Simulation summary

Compound  Space group  Case  Method  Remark  Result  experiment
Cs$_{2}$SnCl$_{2}$At$_{2}$  No. 139  $\mathrm{F_{Cl}}$ defect, substitution level 1/10  LDA  -  calculated width of the largest electronic gap close to E$_{F}$ 1.235 eV; calculated gap between the highest occupied and lowest unoccupied levels 1.235 eV  -
MgPbSnSe$_{3}$  No. 156  $\mathrm{Mg_{Sn}}$[0] defect, 54 atoms per supercell  GW (G₀W₀@r²SCAN)  -  calculated width of the largest electronic gap close to E$_{F}$ 0.695 eV; calculated gap between the highest occupied and lowest unoccupied levels 0.695 eV  -
Mg$_{2}$Cd$_{2}$Se$_{3}$Te  No. 5  $\mathrm{S_{Se}}$ defect (site 2 of 2), substitution level 1/12  HSE06  -  calculated width of the largest electronic gap close to E$_{F}$ 2.373 eV; calculated gap between the highest occupied and lowest unoccupied levels 2.373 eV  -
Cu2CdSnS4  Pmn21  -  LDA  doubtful: the result may have an error that comes from the set-up or the analysis  calculated width of the largest electronic gap close to E$_{F}$ 0.441 eV  Cu2CdSnS4 (I-42m): band gap = 1.37 eV
LaBiAl2O6  Imm2  P substituting for O (site 2 of 3), 4.17% P  DD-RSH-CAM  doubtful  calculated width of the largest electronic gap close to E$_{F}$ 1.557 eV; calculated gap between the highest occupied and lowest unoccupied levels 1.557 eV  -
InGaAl3Sb5  P1  Tl substituting for Al (site 3 of 3), 1 in 9  PBEsol  -  calculated width of the largest electronic gap close to E$_{F}$ 0.417 eV; calculated gap between the highest occupied and lowest unoccupied levels 0.417 eV  -
Sr4In8O15N  Pm  -  r²SCANh  -  calculated width of the largest electronic gap close to E$_{F}$ 2.162 eV; calculated gap between the highest occupied and lowest unoccupied levels 2.162 eV; maximum atom-resolved spin moment 0.769 μ_B  -
BaLa$_{2}$Te$_{4}$  No. 63  $\mathrm{V_{Ba}}$[0] defect, 28 atoms per supercell  HSE06  -  calculated width of the largest electronic gap close to E$_{F}$ 1.512 eV; calculated gap between the highest occupied and lowest unoccupied levels 1.512 eV  -
In$_{8}$PAs$_{7}$  No. 6  $\mathrm{P_{As}}$[0] defect (site 2 of 7), 32 atoms per supercell  HSE06  -  calculated width of the largest electronic gap close to E$_{F}$ 0.534 eV; calculated gap between the highest occupied and lowest unoccupied levels 0.534 eV  -
monocalcium aluminate  No. 11  $\mathrm{Ti_{Ca}}$ defect, substitution level 1/4  r²SCANh  doubtful  calculated width of the largest electronic gap close to E$_{F}$ 3.275 eV  -
Li$_{8}$PtO$_{6}$  No. 148  -  DD-r²SCANH  -  calculated width of the largest electronic gap close to E$_{F}$ 5.425 eV; calculated gap between the highest occupied and lowest unoccupied levels 5.425 eV  -
Sb2Se2Te  R3m  Si substituting for Te, 25% Si  vdW-DF2  -  calculated width of the largest electronic gap close to E$_{F}$ 0.243 eV; calculated gap between the highest occupied and lowest unoccupied levels 0.000 eV  -
Pb3CdSn2Se6  P1  neutral Cd-on-Pb antisite (site 3 of 3), 24-atom cell  B1WC  -  calculated width of the largest electronic gap close to E$_{F}$ 0.986 eV; calculated gap between the highest occupied and lowest unoccupied levels 0.986 eV  -
scrutinyite-type tin dioxide  -  $\mathrm{Lu_{Sn}}$ defect, with 25% lutetium  DD-RSH-CAM  -  calculated width of the largest electronic gap close to E$_{F}$ 2.148 eV; calculated gap between the highest occupied and lowest unoccupied levels 2.039 eV; cell spin magnetic moment 1 μ_B; maximum atom-resolved spin moment 0.513 μ_B  SnO2 (Pbcn): band gap = 3.74 eV (film, optical transmission)
rhombohedral zinc germanate  -  $\mathrm{Bi_{Ge}}$ defect, substitution level 1/6  r²SCAN+D3(BJ)-ATM  -  calculated width of the largest electronic gap close to E$_{F}$ 1.014 eV; calculated gap between the highest occupied and lowest unoccupied levels 0.463 eV  undoped Zn2GeO4 (R-3): band gap = 4.68 eV
3R β-CuCNS  No. 160  -  HSE06  -  calculated width of the largest electronic gap close to E$_{F}$ 3.405 eV; calculated gap between the highest occupied and lowest unoccupied levels 3.405 eV  optical gap = 3.6 eV (β, p-type, absorption edge at 345 nm, diffuse reflectance)